{"compound": "Pd4Ag5", "space_group": "C2/m", "method": "EAM (force field)", "volume per atom [Å^3/atom]": 16}
{"compound": "ordered InTa0.5Nb0.5O4", "space_group": "P2", "system": "ε_biax = -2.4% in the (010) plane", "method": "PET-MAD-S 1.6 (machine-learned potential)", "volume per atom [Å^3/atom]": 12}
{"compound": "SrPtSn2Ge", "space_group": "I4mm", "method": "r²SCAN", "volume per atom [Å^3/atom]": 24}
{"compound": "Gd2S3-type Y2O3", "space_group": "Pnma", "system": "uniaxial strain ε = -2% along [010]", "method": "PET-OMat-S (machine-learned potential)", "volume per atom [Å^3/atom]": 13, "experiment": "unstrained Y2O3 (Ia-3): volume = 14.81 Å³/atom (diffraction)"}
{"compound": "chalcopyrite ZnGeAs2", "system": "at 0.5 GPa", "method": "vdW-DF-C09", "volume per atom [Å^3/atom]": 23, "experiment": "ZnGeAs2 (I-42d) at ambient pressure: volume = 22.40 Å³/atom (diffraction)"}
{"compound": "C4H10Cl2N6O4Zn", "space_group": "P21/c", "method": "MACE-MPA-0 (machine-learned potential)", "volume per atom [Å^3/atom]": 12, "experiment": "volume = 10.23 Å³/atom (diffraction)"}
{"compound": "TaRu4Ge3", "space_group": "I4/mmm", "method": "r²SCAN", "volume per atom [Å^3/atom]": 14}
{"compound": "Cr4AgZnO8", "space_group": "F-43m", "method": "PBEsol", "volume per atom [Å^3/atom]": 11}
{"compound": "Ba2SrMoO6", "space_group": "Fm-3m", "method": "HSE12s", "volume per atom [Å^3/atom]": 16}
{"compound": "α-Ti3C2Si", "method": "PBEsol", "volume per atom [Å^3/atom]": 12, "experiment": "volume = 11.89 Å³/atom (diffraction)"}
{"compound": "Pb2ZnWO6", "space_group": "Fm-3m", "method": "PET-OMat-S (machine-learned potential)", "volume per atom [Å^3/atom]": 13}
{"compound": "HfTi2Fe3Co3Ga3", "space_group": "Imm2", "method": "PBEsol", "volume per atom [Å^3/atom]": 12}
{"compound": "LuScCu2O2Se2", "space_group": "P4mm", "method": "r²SCAN", "volume per atom [Å^3/atom]": 15}
{"compound": "Cu2C3S3", "space_group": "P-1", "method": "PBEsol", "volume per atom [Å^3/atom]": 14}
{"compound": "La4FeCuCo2Ge8", "space_group": "Cm", "method": "HSE06", "volume per atom [Å^3/atom]": 19}
{"compound": "ScNi2Si3", "space_group": "I4/mmm", "system": "+1% uniaxial strain along [100]", "method": "PET-MAD-S 1.6 (machine-learned potential)", "volume per atom [Å^3/atom]": 14}